Calculations on AlRhRuNb (#119) with r2SCAN-L yield a mean atomic volume of 15 A^3/atom.
With AM05, we obtain for SnLuLa<sub>2</sub>N (#123) a calculated VBM–CBM gap of 0.0 eV.
With HISS, we obtain for TiSrO<sub>3</sub> (#11) a calculated direct band gap of 6.770 eV. Measurements on TiSrO3 (Pm-3m) find a smallest direct gap of 3.85 eV (spectroscopic ellipsometry at room temperature).
Calculations on rhombohedral WS<sub>2</sub> with DFT (LDA) yield a calculated direct band gap of 1.827 eV. In experiments on it, the smallest direct gap is 2.06 eV (3R, 77 K, A exciton transition energy, exciton binding not added).
With MS-PBEl, we obtain for Si2SnGe (Cc) (+1% uniaxial strain along [001]) a mean atomic volume of 24 A^3/atom.
With DFT-r2SCAN, we obtain for YC (#166) (lattice fixed to that of YB) a ⟨d<sub>NN</sub>⟩ of 2.252 Å and an avg. NN distance at the C site (3 neighbors) of 1.932 Å.
Calculations on Ag8Al (I4/mmm) (-1.5% biaxial strain in the (110) plane) with HISS yield a mean atomic volume of 17 A^3/atom.
With MS2, we obtain for Ag<sub>2</sub>CaAs<sub>2</sub> (#164) a DOS within ~0.2 eV of E<sub>F</sub> of 0.528 states/eV per atom.
With DFT-PBEsol, we obtain for EuMg<sub>2</sub>As<sub>2</sub> (#164) (remark: without LO-TO splitting) a maximum zone-center phonon frequency (no LO-TO splitting) of 272 1/cm.
Calculations on Ta<sub>2</sub>YLaO<sub>8</sub> (#5) with PBE0-1/3 (remark: without LO-TO splitting) yield a maximum zone-center phonon frequency (no LO-TO splitting) of 836 1/cm.
With DFT-r2SCAN, we obtain for ZnBa<sub>2</sub>O<sub>2</sub>Cl<sub>2</sub> (#12) a heat of formation of -2.6 eV atom⁻¹.
Calculations on CuHg2GaTeS3 (P1) with PET-OMat-S (machine-learned potential) yield a heat of formation of -0.3 eV atom⁻¹.
Calculations on ordered Ga<sub>0.8</sub>Al<sub>0.2</sub>N (#160) with SCAN+rVV10 yield a m<sub>e</sub>* of 0.19 m₀.
With DFT (LDA), we obtain for LaBa<sub>3</sub> (#187) a mean atomic volume of 46 A^3/atom.
Calculations on Mg2Cd2HgTe5 (Imm2) (-1.6% biaxial strain in the (100) plane) with DFT-HSE06 yield a calculated direct band gap of 1.770 eV.
With DFT-PBEsol, we obtain for CdS (#186) (at 1.5 GPa) (remark: doubtful) an orientationally averaged electronic relative permittivity ε<sub>r</sub>,∞ of 6.373 and a mean long-wavelength refractive index of 2.525. When CdS (phase not stated) at ambient pressure is measured, the refractive index is 2.5 (average index, visible). When CdS (wurtzite, P63mc) at ambient pressure is measured, the electronic permittivity is 5.32 (298 K).